HSE06 hybrid DFT predicts that hexagonal Na2CO3 has a computed energy band gap of 5.25 eV. r2SCAN+rVV10 gives GeTe3 (P1) a B_0 of 29 GPa. r2SCAN+rVV10 predicts that BaNpO3 (Pm-3m) has a volume of 17.2 Å^3/atom. r2SCAN meta-GGA predicts that NeNi32Ge16Si16 (P1) (non-spin-polarized) has a volume of 12.7 Å^3/atom. r2SCAN meta-GGA predicts that Hf2CdC(0001) surface (P6_3/mmc) has a surface energy per unit area of 1.55 J m-2. GGA-PBEsol predicts that a dilute F impurity in Ti2PtN (Cmcm) has a ΔH_sol(F on N site) of -2.13 eV, an E_sol(F_N) at the solubility limit of 2.03 eV and a volume change per F atom substituting for N of 3.1 Å^3. r2SCAN+rVV10 gives CaNi2As2(105) surface (I4/mmm) (non-spin-polarized) a surface energy per unit area of 0.96 J m-2. HSE06 hybrid DFT predicts that Cs4ZnO3 (P2_1/c) has a computed min. direct gap of 3.17 eV. r2SCAN+rVV10 predicts that Ga2GeTe (I-42d) has a lowest formation energy of an A_B + B_A antisite defect pair of 0.60 eV. r2SCAN meta-GGA gives TlNi2S2 (I4/mmm) an equilibrium crystal shape (ECS) elongation of 1, a flatness of the minimum-surface-energy crystal shape of 1.873, a Wulff-averaged surface energy of 0.32 J m-2 and an E_form (5 nm NP) of -0.342 eV per atom. r2SCAN meta-GGA predicts that MnFeCo2 (P4/mmm) has an average energy of a set of vacancies of 2.30 eV. r2SCAN meta-GGA gives CaB2O4(I) a volume of 11.0 Å^3/atom. In experiments on it, the volume is 10.98 Å³/atom (diffraction).